Simulation summary

| formula | space group | expt. | functional | remark | result |
|---|---|---|---|---|---|
| Np2Se3S2 | P42/mcm | - | DFT (r2SCAN) | the magnetic order is undecided | largest atomic moment 3.11 μB; magnetisation 0.47 T; size of the spin polarisation at Fermi level 79 %; lead of parallel spins over the best other order 0.0 meV per magnetic atom |
| sodium nickel fluoride | Pnma | ordered moment = 2 μB (orthorhombic, for Ni, 4.2 K); NaNiF3 (phase not stated): saturation moment per atom = 0.0118 μB (in a saturating field, 77 K, weak ferromagnetic moment of canted antiferromagnet) | DFT (PBE) | - | largest atomic moment 1.58 μB; magnetisation 0.00 T; lead of parallel spins over the best other order -105 meV per magnetic atom |
| LiCrVF6 | P42nm | - | DFT (r2SCAN) | - | largest atomic moment 2.54 μB; magnetisation 0.70 T; lead of parallel spins over the best other order 2 meV per magnetic atom |
| BaMn2P2 | I4/mmm | ordered moment = 4.2 μB (ThCr2Si2-type tetragonal, powder, for Mn, neutron diffraction) | DFT (r2SCAN) | - | largest atomic moment 3.70 μB; magnetisation 0.00 T; lead of parallel spins over the best other order -506.5 meV per magnetic atom |
| W2Cl7 | P42/mmc | - | r2SCAN+U+rVV10 | - | largest atomic moment 1.84 μB; magnetisation 0.00 T; lead of parallel spins over the best other order -66 meV per magnetic atom |
| ZnMnF4 | P21/c | - | r2SCAN+U | - | largest atomic moment 4.24 μB; magnetisation 0.00 T; lead of parallel spins over the best other order -9 meV per magnetic atom |
| LiEuF3 | P63/mmc | - | r2SCAN+rVV10 | the magnetic order is undecided | largest atomic moment 6.76 μB; magnetisation 1.12 T; size of the spin polarisation at Fermi level 98 %; lead of parallel spins over the best other order 1 meV per magnetic atom |
| Mn2Os2Al | I4/mmm | - | DFT (r2SCAN) | - | largest atomic moment 3.26 μB; magnetisation 0.00 T; size of the spin polarisation at Fermi level 0.0 %; lead of parallel spins over the best other order -127 meV per magnetic atom |
| Zn2TcO4 | Imma | - | r2SCANh | - | largest atomic moment 1.72 μB; magnetisation 0.00 T; lead of parallel spins over the best other order -38 meV per magnetic atom |
| FeGeOsO6 | P312 | - | r2SCAN+U | - | largest atomic moment 4.01 μB; magnetisation 0.25 T; lead of parallel spins over the best other order 21 meV per magnetic atom |
| AgMn3O6 | P2/m | - | r2SCAN+U | - | largest atomic moment 3.29 μB; magnetisation 0.84 T; lead of parallel spins over the best other order 2 meV per magnetic atom |
| LaCeIr4 | R-3m | - | DFT (r2SCAN) | - | largest atomic moment 0.71 μB; magnetisation 0.07 T; size of the spin polarisation at Fermi level 54 %; lead of parallel spins over the best other order 2 meV per magnetic atom |
| Cs2Ag3F6 | C2/m | - | r2SCAN+rVV10 | the magnetic order is undecided | largest atomic moment 0.40 μB; magnetisation 0.06 T; size of the spin polarisation at Fermi level 100 %; lead of parallel spins over the best other order 3.2 meV per magnetic atom |
| manganese(III) hydroxide | P63 | - | r2SCAN+rVV10 | - | largest atomic moment 3.48 μB; magnetisation 0.91 T; size of the spin polarisation at Fermi level 100 %; lead of parallel spins over the best other order 37 meV per magnetic atom |
| PdCrCl6 | C2/m | - | r2SCAN+U+rVV10 | the magnetic order is undecided | largest atomic moment 2.75 μB; magnetisation 0.13 T; lead of parallel spins over the best other order 0.0 meV per magnetic atom |
| UNb3B6 | Amm2 | - | DFT (PBE) | - | largest atomic moment 0.93 μB; magnetisation 0.00 T; size of the spin polarisation at Fermi level 0.0 %; lead of parallel spins over the best other order -11 meV per magnetic atom |
| iron(III) oxide | Cm | Fe2O3 (hematite, R-3c): ordered moment = 4.9 μB (for Fe, bulk); Fe2O3 (maghemite): saturation magnetisation = 0.54 T | r2SCAN+U | - | largest atomic moment 3.91 μB; magnetisation 0.00 T; lead of parallel spins over the best other order -236 meV per magnetic atom |
| MgNiFeO4 | C2/m | - | r2SCAN+U | the magnetic order is undecided | largest atomic moment 3.98 μB; magnetisation 0.79 T; size of the spin polarisation at Fermi level 50 %; lead of parallel spins over the best other order -0.8 meV per magnetic atom |
| NaFe2F6 | Cmmm | - | r2SCAN+U | the magnetic order is undecided | largest atomic moment 4.08 μB; magnetisation 0.10 T; lead of parallel spins over the best other order -41 meV per magnetic atom |
| Dy2CoTcO6 | P21/c | - | DFT (r2SCAN) | 4f moments left out | largest atomic moment 1.57 μB; magnetisation 0.00 T; lead of parallel spins over the best other order -69.2 meV per magnetic atom |
| LuCo3B2 | P6/mmm | - | DFT (r2SCAN) | - | largest atomic moment 0.57 μB; magnetisation 0.05 T; size of the spin polarisation at Fermi level 6 %; lead of parallel spins over the best other order -9 meV per magnetic atom |
| NbI3 | C2/m | - | r2SCAN+D4 | the magnetic order is undecided | largest atomic moment 0.69 μB; magnetisation 0.08 T; size of the spin polarisation at Fermi level 100 %; lead of parallel spins over the best other order 1.4 meV per magnetic atom |
| KVF3 | P63/mmc | - | r2SCAN+U | - | largest atomic moment 2.19 μB; magnetisation 0.00 T; lead of parallel spins over the best other order -130 meV per magnetic atom |
| LiMn2Al | Fm-3m | - | DFT (r2SCAN) | - | largest atomic moment 3.92 μB; magnetisation 0.00 T; size of the spin polarisation at Fermi level 0.0 %; lead of parallel spins over the best other order -121.7 meV per magnetic atom |
| Sr4Co3RhO12 | P1 | - | r2SCAN+U | the magnetic order is undecided | largest atomic moment 2.83 μB; magnetisation 0.39 T; lead of parallel spins over the best other order 1 meV per magnetic atom |
| LaMgCo4 | P63mc | - | DFT (r2SCAN) | - | largest atomic moment 1.74 μB; magnetisation 0.71 T; size of the spin polarisation at Fermi level 57 %; lead of parallel spins over the best other order 22.6 meV per magnetic atom |
| Mo3Cl7 | C2/m | - | r2SCAN+U+rVV10 | - | largest atomic moment 2.62 μB; magnetisation 0.00 T; lead of parallel spins over the best other order -115 meV per magnetic atom |
| Sr3Fe2TeO9 | P-3c1 | - | DFT (r2SCAN) | - | largest atomic moment 3.70 μB; magnetisation 0.00 T; lead of parallel spins over the best other order -317 meV per magnetic atom |
| HgOs2O6 | Fd-3m | - | DFT (r2SCAN) | - | largest atomic moment 0.44 μB; magnetisation 0.00 T; size of the spin polarisation at Fermi level 0.0 %; lead of parallel spins over the best other order -15 meV per magnetic atom |
| rutile iron dioxide | - | - | DFT (r2SCAN) | - | largest atomic moment 2.93 μB; magnetisation 0.00 T; lead of parallel spins over the best other order -198.4 meV per magnetic atom |
| BiCrTeO6 | P-31c | - | r2SCAN+U | - | largest atomic moment 2.42 μB; magnetisation 0.00 T; lead of parallel spins over the best other order -6 meV per magnetic atom |
| SrMn3O6 | R3 | - | DFT (r2SCAN) | - | largest atomic moment 3.84 μB; magnetisation 0.53 T; lead of parallel spins over the best other order -34 meV per magnetic atom |